compound; symmetry; functional; remark; volume per atom [Å^3/atom]; measured
L12 Fe3Ga; Pm-3m; DFT (PBEsol); -; 11.6; volume = 12.67 Å³/atom (diffraction)
Hf4TiW; Amm2; HISS; -; 20.7; -
ordered Mg0.5Cd0.5S0.5Se0.5; P3m1; DFT (PBEsol); -; 25.4; -
Sc6Ru5Ge; Immm; SevenNet-0 (machine-learned potential); -; 16.8; -
HfNb2MoC4; C2/m; DFT (r2SCAN); -; 11.3; -
AgCuGa2Te2Se2; C2; B3LYP; -; 27.9; -
Si3CN4; Pm; DFT (PBEsol); -; 10.6; -
La3MnFeSb3O14; R-3m; DFT (r2SCAN); -; 13.3; -
Ru2AgAu3O10; Pmm2; rev-vdW-DF2; -; 14.8; -
Ba2Pt3Cu; R-3m; SevenNet-0 (machine-learned potential); -; 21.6; -
Ga3AlP2Sb2; P3m1; PET-OMAD-S (machine-learned potential); -; 24.2; -
AgCu4; I4/mmm; DFT (r2SCAN); -; 12.7; -
ordered HgSn0.5Ge0.5As2; Fmm2; PET-MAD-S 1.6 (machine-learned potential); -; 27.0; -
Na3Ag2AuC6; C2/m; DFT (r2SCAN); -; 18.2; -
Fe2Rh2Pt5; Fmmm; DFT (PBEsol); -; 14.0; -
ordered Ba0.5Ca0.5Mn2Bi2; Pm; DFT (PBEsol); not the ground state; 25.2; -
Ba2CaLa3Ge3Sn3; C2; DFT (PBEsol); -; 30.1; -
Zr2RuGa3; P6_3/mmc; DFT (PBEsol); -; 16.4; -
Au2Ag6Sb; Immm; DFT (r2SCAN); -; 18.3; -
U2CrN3; Immm; DFT (PBEsol); -; 12.1; -
MnFeCo4Ni8; Cm; MEAM (force field); -; 11.1; -
mercury selenide; Pmn2_1; PET-OMat-S (machine-learned potential); -; 28.7; HgSe (F-43m): volume = 27.98 Å³/atom (diffraction)
ZrRuCoAl; Imm2; vdW-DF3-opt1; -; 14.4; -
MoCo2Cu; I4/mmm; DFT (r2SCAN); -; 11.6; -